DFT results

* Li8TiO6 (R-3): PET-MAD-S 1.6+D3(BJ) (machine-learned potential) atomic volume 8.0 Å³/atom
* Au₃In₂Sb₅ (R3m, rhombohedral): DFT-PBE atomic volume 33.2 Å³/atom
* YGaAl4N6 (Cm): DFT-PBEsol atomic volume 11.7 Å³/atom
* ordered Sn₀.₅Si₀.₅O₂ (Cmmm, orthorhombic), under biaxial strain of -0.75% in the (001) plane: rigid-ion Morse (force field) atomic volume 10.0 Å³/atom
* Cu3O2Se (P-6m2), at 5 GPa: PET-MAD-S 1.6 (machine-learned potential) atomic volume 13.0 Å³/atom
* CuMgO₂ (Pmn2₁, orthorhombic): DFT-PBE atomic volume 12.0 Å³/atom
* 27R-SiC: DFT-PBEsol atomic volume 10.4 Å³/atom [experiment: volume 10.34 Å³/atom (27-layer polytype, diffraction)]
* Al₂InP₃ (P3m1, trigonal): DFT (LDA) atomic volume 21.5 Å³/atom
* Nb₄Ta₂AsP₅ (Cm, monoclinic): PET-MAD-S 1.6 (machine-learned potential) atomic volume 16.2 Å³/atom
* Zn₃Sn₂MgO₆ (Pmm2, orthorhombic), under 6 GPa: PBE+D3(BJ) atomic volume 11.8 Å³/atom
* ZnSiSb2 (P3m1), +3.6% uniaxial strain along [0001]: SevenNet-0 (machine-learned potential) atomic volume 28.8 Å³/atom
* GaCu₂ScO₄ (P312, trigonal): PET-OMAD-S (machine-learned potential) atomic volume 11.7 Å³/atom
* rhombohedral FeBiO₃: DFT-PBE atomic volume 12.8 Å³/atom [experiment: volume 12.46 Å³/atom (298 K, diffraction)]
* Fe₂Cd₄Se₃Te₃ (Pm, monoclinic): SevenNet-l3i5 (machine-learned potential) atomic volume 30.2 Å³/atom
* Ni2AuSn (Cmcm), +1.2% uniaxial strain along [100]: DFT-PBEsol atomic volume 14.3 Å³/atom
* GeSb₂Te₄ (I4̄m2, tetragonal): rev-vdW-DF2 atomic volume 33.0 Å³/atom
* AlGaInP₃ (P3m1, trigonal): GFN1-xTB (tight binding) atomic volume 23.2 Å³/atom
* Ti₂BaSrO₆ (P4/mmm, tetragonal): SevenNet-0 (machine-learned potential) atomic volume 12.7 Å³/atom
* AlInB₂N₄ (Pm, monoclinic): DFT (r2SCAN) atomic volume 10.3 Å³/atom
* Li₂GeTeO₆ (R3, rhombohedral), under biaxial strain of +1% in the (0001) plane: LAK atomic volume 9.7 Å³/atom
* Cu₂O₃ (Pn3̄m, cubic): TPSS atomic volume 10.2 Å³/atom
* ordered CoGe₀.₅Si₀.₅ (P4/mmm, tetragonal), under 8 GPa: BLYP atomic volume 11.9 Å³/atom
* Zr₃Ba (Fm3̄m, cubic): MACE-MPA-0 (machine-learned potential) atomic volume 27.3 Å³/atom
* Sc2AlN3 (R3): rVV10 atomic volume 12.8 Å³/atom
* B₂NP (Cmm2, orthorhombic), under 4 GPa: MACE-MPA-0+D3(BJ) (machine-learned potential) (remark: doubtful: it relaxed to a cell whose proportions differ from the given one's by over 8%) atomic volume 10.5 Å³/atom
* CdCs₂Se₂O₆ (R3̄m, rhombohedral), under biaxial strain of -0.75% in the (101̄0) plane: PET-OMat-S (machine-learned potential) atomic volume 19.5 Å³/atom [experiment: unstrained CdCs2Se2O6 (R-3m): volume 18.52 Å³/atom (298 K, diffraction)]
* ordered In₀.₅Ga₀.₅Se (P6₃mc, hexagonal), under biaxial strain of -1% in the (0001) plane: PBE+D3(BJ) atomic volume 26.4 Å³/atom
* rutile WO2 (P42/mnm): optB88-vdW atomic volume 11.1 Å³/atom [experiment: WO2 (P21/c): volume 11.09 Å³/atom (diffraction)]
* Ba3MgNb2O9 (P-3m1): DFT-PBEsol atomic volume 13.5 Å³/atom [experiment: volume 13.65 Å³/atom (diffraction)]
* Mo₃KTe₃ (P6₃/m, hexagonal): DFT-PBE atomic volume 27.7 Å³/atom
* Ga₂Co₃Mn₃ (R3̄m, rhombohedral), under biaxial strain of -1.2% in the (0001) plane: DFT-PBE (remark: doubtful) atomic volume 12.0 Å³/atom
* AlGa₄InN₆ (Cm, monoclinic): GFN1-xTB (tight binding) atomic volume 13.5 Å³/atom